Computed values

HSE06 gives AgIr2Cu21 (P2/m) a theoretical band gap of 0.00 eV.
rVV10 gives a sheet of MnS2 (manganese disulfide) (P-3m1, trigonal) (3-layer) a theoretical band gap of 0.00 eV. As measured, bulk MnS2 (Pa-3) has a band gap of 2.0 eV (approximate value quoted from Zhou et al.).
HSE06 predicts that a (10-10)-oriented surface of Cu7Ni2 (P-31m, trigonal) (11.2 Å thick film) has a theoretical band gap of 0.00 eV.
HSEsol predicts that Rh6CaBaGe4 (P6/mmm, hexagonal) has a theoretical band gap of 0.00 eV.
r2SCAN+rVV10 gives the (110) surface of Ti3FeIr2 (P4/mmm) (8.2 Å film) (remark: doubtful) a theoretical band gap of 0.00 eV.
PBEsol+DMFT gives a (110)-oriented surface of Ga2RhSc3 (P4/mmm, tetragonal) (9.3 Å thick film) a theoretical band gap of 0.00 eV.
r2SCAN+rVV10 predicts that a (100)-oriented surface of Ru2Cr (C2/m, monoclinic) (13.9 Å thick film) has a theoretical band gap of 0.00 eV.
HSE06@PBE predicts that a (100)-oriented surface of CdZn2O3 (Cmc21, orthorhombic) (10.1 Å thick film) has a theoretical band gap of 2.36 eV.
HISS+SOC gives AgTiHfMg (Cmm2, orthorhombic) a theoretical band gap of 0.00 eV.
HSE06 predicts that a (010)-oriented surface of Pt3Fe2 (Fdd2, orthorhombic) (12.9 Å thick film) has a theoretical band gap of 0.00 eV.
PBEsol predicts that a (100)-oriented surface of Zn2SnSb2 (I4cm, tetragonal) (16.6 Å thick film) has a theoretical band gap of 0.00 eV.
PBEsol predicts that the (110) surface of FePt2Au (P4/mmm) (3.9 Å film) has a theoretical band gap of 0.00 eV.
BEEF-vdW predicts that a (010) film of IrCo (about 8 Å thick ({0001} on the underlying hexagonal axes), with Pt for the outermost Co) has a theoretical band gap of 0.00 eV.
optPBE-vdW gives PtNiVSi3 (I212121, orthorhombic) a theoretical band gap of 0.00 eV.
HSE06 predicts that Ni2Fe3 (Pmna, orthorhombic) has a theoretical band gap of 0.00 eV.
HISS predicts that a (111) film of MoW (ca. 7 Å thick) has a theoretical band gap of 0.00 eV.
LDA predicts that a (100)-oriented surface of Sn2Ag3Au4 (C2/m, monoclinic) (13.1 Å thick film) has a theoretical band gap of 0.00 eV.
HSE06 predicts that YGe (I41/amd) has a theoretical band gap of 0.00 eV. When YGe (Cmcm) is measured, the band gap is 0 eV (metallic, no gap).
SCAN0 gives CdZn2S2Se (Cmc21, orthorhombic) a theoretical band gap of 3.54 eV.
HISS gives a (010)-oriented surface of ZnSnGe2O6 (C2/c, monoclinic) (10.2 Å thick film) a theoretical band gap of 3.63 eV.
WC gives the (001) surface of Ti3Zn2O (P4132) (6.7 Å film) a theoretical band gap of 0.00 eV.
HSE12+SOC gives the (100) surface of ScAlGe (C2/m) (8.2 Å film) a theoretical band gap of 0.00 eV.
HSE12s+SOC gives a (010)-oriented surface of PtBa6S5 (C2/m, monoclinic) (20.1 Å thick film) a theoretical band gap of 2.56 eV.
HSE06 gives a (100)-oriented surface of SnSrS2 (P21/m, monoclinic) (8.4 Å thick film) a theoretical band gap of 1.96 eV.
LDA predicts that ZnNiPdSr (R3m, rhombohedral) has a theoretical band gap of 0.00 eV.
LDA gives rock-salt YN (Fm-3m) (remark: doubtful: the gap is so narrow that the bands may be crossed or inverted) a theoretical band gap of 0.08 eV. When it is measured, the band gap is 1.5 eV.
PBEsol gives a (10-10)-oriented surface of Ir3VCa2 (P63/mmc, hexagonal) (4.7 Å thick film) a theoretical band gap of 0.00 eV.
r²SCAN predicts that the (110) surface of CdSe (P42/mnm) (7.9 Å film) has a theoretical band gap of 1.97 eV. Measurements on bulk CdSe (hexagonal, P63mc) find a band gap of 1.74 eV.
PBEsol gives AlGaPSb (Cm, monoclinic) a theoretical band gap of 0.26 eV.
LDA predicts that a (010)-oriented surface of Al3Cu2CoZrSc2 (Amm2, orthorhombic) (11.3 Å thick film) has a theoretical band gap of 0.00 eV.
GW (G₀W₀@r2SCAN) predicts that a sheet of Ga4TeSeS2 (Pm, monoclinic) (3-layer) has a theoretical band gap of 2.31 eV.
HSE06 gives a (10-10)-oriented surface of Ni5Mo (P-62m, hexagonal) (15.1 Å thick film) a theoretical band gap of 0.00 eV.